First-principles data

Formula, Space group, Theory, Result, lab value
ruthenium copper silicide Ru2Cu4Si, C2/m, r2SCAN meta-GGA, calculated band gap 0.00 eV, -
niobium iron boride Nb3Fe3B, Fd-3m, r2SCAN meta-GGA, calculated band gap 0.00 eV, -
Sb2Se2S, Pnma, G0W0 with spin-orbit coupling, calculated band gap 1.51 eV, "Sb2Se2S (alloy, Pnma): band gap 1.25 eV (nanostructure, optical absorption)"
scandium gallium titanium oxide Sc2GaTiO6, P63/mmc, r²SCAN+U, ΔHf -3.07 eV atom⁻¹, -